Simulation summary

* CGeSi (space group P3m1), -3% axial strain in the [0001] direction: PBEsol near-Fermi-level density of states (DOS, window half-width ≈ 0.2 eV) 0.191 states/eV per atom, uniaxial stress (+ tensile, − compressive) -7.510 GPa
* BBiGa₃P₃ (space group Amm2): r2SCAN+D3(BJ) (remark: without LO-TO splitting) maximum zone-center phonon frequency (no LO-TO splitting) 635 cm⁻¹
* Al₃Co₄Ge (space group P4/mmm): PET-OMat-S (machine-learned potential) (remark: without LO-TO splitting) maximum zone-center phonon frequency (no LO-TO splitting) 378 cm⁻¹
* GaAl3N4 (space group P-43m), -1.5% biaxial strain in the (111) plane: r²SCAN a 4.365 Å, volumetric mass density 4.127 g/cc, mean nearest-neighbour (NN) spacing 1.879 Å, shortest N–neighbor distance in the first coordination shell 1.871 Å, maximum distance from N to its first-shell neighbors 1.945 Å, lattice strain Δd/d0 of the (111) planes 0.569 %
* ordered In₀.₈Ga₀.₂Sb (space group Imm2): PBEsol formation energy per atom -0.08 eV/atom
* AlBN2 (space group P-4m2): PBEsol volume per atom 8.1 Å^3/atom
* Ag₂Al₂La (space group I4/mmm), in the LaAg₂Sn₂ lattice: HISS near-Fermi-level density of states (DOS, window half-width ≈ 0.2 eV) 0.651 states/eV per atom
* Br₄InK₃ (space group I4/mmm), +1.2% biaxial strain parallel to (001): PBEsol volume per atom 35.6 Å^3/atom
* CaCuMg (space group I4mm): HSE12s volume per atom 23.5 Å^3/atom
* HfPt₃S₈ (space group P-3m1): r2SCAN+D3(BJ) (remark: without LO-TO splitting) maximum zone-center phonon frequency (no LO-TO splitting) 345 cm⁻¹
* Al₃Ir₂NiTi₃ (space group P-62m), +4.5% biaxial strain parallel to (0001): r²SCAN a 7.431 Å, c-axis length 2.916 Å, volumetric mass density 7.949 g/cc, mean nearest-neighbour (NN) spacing 2.602 Å, shortest Al–neighbor distance in the first coordination shell 2.463 Å, maximum distance from Al to its first-shell neighbors 2.463 Å
* O₄PV (space group I4₁/amd): rSCAN near-Fermi-level density of states (DOS, window half-width ≈ 0.4 eV) 0.247 states/eV per atom, spin polarization P close to the Fermi level 100 %, highest spin moment of any atom 1.943 μB; vs measured: O4PV (Cmcm): ordered moment 0.8 μB (for V, at 2 K, by neutron diffraction, on a powder)
* CdPb₄Te₅ (space group I4/mmm): PET-OMat-S (machine-learned potential) (remark: without LO-TO splitting) maximum zone-center phonon frequency (no LO-TO splitting) 118 cm⁻¹
* CsI₂RbSe₆ (space group Pm): HSE06 volumetric mass density 3.970 g/cc, mean nearest-neighbour (NN) spacing 2.714 Å, a 5.800 Å, unit-cell parameter b 7.790 Å, c-axis length 8.808 Å, interaxial angle β in the conventional cell 96.13 deg
* AuCl₂Cs₄H (space group P2/m), +1.5% axial strain in the [010] direction: TASK theoretical minimum direct band gap 4.193 eV
* NiTi₂ (space group I4/mmm), +2.4% biaxial strain parallel to (001): EAM (force field) (remark: without LO-TO splitting) maximum zone-center phonon frequency (no LO-TO splitting) 280 cm⁻¹